How well do first-principles methods describe Mg3B7O13Cl (F-43c)?

Volume. Calculations give 9.11 Å³/atom with r²SCAN. Measurements give 9.23 Å³/atom (diffraction).